Calculated properties

| formula | symmetry | system | functional | remark | result | experiment |
|---|---|---|---|---|---|---|
| TlRbSe | F-43m | - | DFT (r2SCAN) | - | atomic volume 39 Å³ per atom | - |
| triclinic MoTa₂Ti₂ | P1̄ | - | optPBE-vdW | - | density of states within about 0.4 eV of the Fermi energy 1.308 states/eV per atom | - |
| PbSnSeS | Pmm2 | +3% biaxial strain in the (100) plane, other dimensions held | SevenNet-l3i5 (machine-learned potential) | without LO-TO splitting | highest phonon wavenumber at q = 0 (without LO–TO splitting) 202 cm⁻¹ | - |
| monoclinic Ta₂Mo₂C₃ | C2/m | - | hybrid DFT (HSE06) | - | formation energy -0.5 eV/atom | - |
| orthorhombic ZrInF₅ | Imm2 | - | DFT (PBEsol) | doubtful | electron effective mass m* 2.69 m0 | - |
| CrB-type NbB | Cmcm | under +4.5% shear between [001] and [010] | PET-OMAD-S (machine-learned potential) | - | wavenumber of the lowest-lying optical phonon at the Brillouin zone centre (negative if imaginary) 201.8 cm⁻¹ | - |
| rhombohedral Al₂In₃NAs₄ | R3m | - | PET-MAD-S 1.6 (machine-learned potential) | - | wavenumber of the lowest-lying optical phonon at the Brillouin zone centre (negative if imaginary) 34.12 cm⁻¹ | - |
| orthorhombic MnCr₅ | Cmmm | - | DFT (PBEsol) | doubtful: the cells may be in different spin or electronic states, so their differences needn't come from the stated change | highest Γ-point phonon frequency of the simulation cell 350.5 cm⁻¹ | - |
| tetragonal CuPdMnGe₂ | I4̄m2 | - | HSE03 | - | atomic volume 16 Å³ per atom | - |
| rhombohedral Cd₂YSbO₆ | R3 | lattice fixed to that of YCd₂BiO₆ | HISS | without LO-TO splitting | highest phonon wavenumber at q = 0 (without LO–TO splitting) 710 cm⁻¹ | - |
| monoclinic ZnHgBe₂Se₄ | Cm | - | DFT (r2SCAN) | - | atomic volume 21 Å³ per atom | - |
| orthorhombic Zn₃PdNi₂Rh₃Al₃ | Imm2 | - | DFT (r2SCAN) | doubtful: the cell and its end members may not have kept one structure | alloy formation enthalpy from the F4̄3m parent compounds AlRhPdZn and AlRhNiZn 2.304 meV/atom | - |
| ScAsSe3 | P21/m | - | PET-OMat-S (machine-learned potential) | - | atomic volume 25 Å³ per atom | - |
| cubic Ga₄CdMgO₈ | F4̄3m | lattice fixed to that of MgCdIn₄O₈ | hybrid DFT (HSE06) | - | theoretical minimum direct energy gap 2.733 eV | - |
| rhombohedral BiMg₂S | R3̄m | - | SevenNet-l3i5 (machine-learned potential) | - | incompressibility 53 GPa | - |
| MgCdZn3S5 | R3m | - | DFT (PBEsol) | - | wavenumber of the lowest-lying optical phonon at the Brillouin zone centre (negative if imaginary) 33.34 cm⁻¹; one-third of the trace of the high-frequency dielectric tensor 5.709; n_avg (long-wavelength limit, mean over directions) 2.389; Δn (ne − no) -0.014 | - |
| tetragonal AlPS₄ | I4̄ | - | PET-OMat-S (machine-learned potential) | - | atomic volume 24 Å³ per atom | AlPS4 (P222): volume 23.99 Å³/atom (diffraction) |
| orthorhombic AlInPAs | Pmm2 | +2% biaxial strain parallel to (001) | DFT (PBEsol) | - | theoretical band gap 1.0 eV | - |
| Ag3Ga | Pm-3m | +1.6% biaxial strain in the (111) plane, other dimensions held | DFT (LDA) | - | density of states within about 0.2 eV of the Fermi energy 0.309 states/eV per atom; mean carrier speed at the Fermi energy 11.39 10⁵ m/s; strain-induced change in total energy 6.697 meV/atom; average of the two in-plane principal stresses (tension taken as positive) 4.069 GPa | - |
| cubic GaCoPdSc | F4̄3m | - | SevenNet-0 (machine-learned potential) | not the ground state | atomic volume 15 Å³ per atom | - |
| Mn3CoSn8 | P422 | - | PBEsol+DMFT | - | highest long-lived on-site d-electron moment in the paramagnetic (PM) phase 3.363 μ_B; largest instantaneous d-shell magnetic moment 3.538 μ_B | - |
| tetragonal HgMg₆O₇ | I4/mmm | - | hybrid DFT (HSE06) | doubtful: it includes the strain energy of another functional's geometry | formation energy -2.3 eV/atom | - |
| monoclinic LuYLi₆As₄ | C2/m | +1% biaxial strain parallel to (100) | PET-OMat-S (machine-learned potential) | without LO-TO splitting | highest phonon wavenumber at q = 0 (without LO–TO splitting) 445 cm⁻¹ | - |
| BaCa3S4 | P4/mmm | at 2 GPa | DFT (r2SCAN) | - | atomic volume 25 Å³ per atom | - |
| HfTiSi | I4/mmm | - | mBEEF | - | density of states within about 0.2 eV of the Fermi energy 0.846 states/eV per atom | - |
| tetragonal W₃Hf₂Ta | P4/mmm | - | DFT (LDA) | - | formation energy 0.1 eV/atom | - |
| Ru5Ge | P2/m | - | SOGGA | - | density of states within about 0.2 eV of the Fermi energy 1.055 states/eV per atom | - |
| orthorhombic CrLaSi₂ | Cmcm | - | SevenNet-0 (machine-learned potential) | not the ground state | formation energy -0.6 eV/atom | - |
| monoclinic Sc₃In₂N₅ | C2/m | lattice fixed to that of Y₂Sc₃N₅ | DFT (r2SCAN) | without LO-TO splitting | highest phonon wavenumber at q = 0 (without LO–TO splitting) 549 cm⁻¹ | - |
| Cr3Si-type SnMo₃ | - | -2% biaxial strain parallel to (001) | CHGNet 0.3.0 (machine-learned potential) | - | atomic volume 17 Å³ per atom | - |
| tetragonal Ba₂GeO₄ | I4/mmm | +1% strain applied along the [001] axis | hybrid DFT (HSE06) | - | a 3.972 Å; lattice constant c 13.17 Å; crystal density 6.575 g/cm³; ⟨dNN⟩ 2.148 Å; smallest first-neighbour distance of oxygen 1.868 Å; longest center-to-vertex distance in the O coordination polyhedron 1.986 Å | unstrained Ba2GeO4 (orthorhombic, Pnma): density 5.71 g/cm³ |
| rhombohedral PtNa₂I₆ | R3̄ | +3% strain applied along the [112̄0] axis | HSE06+D3(BJ) | - | theoretical band gap 1.6 eV | - |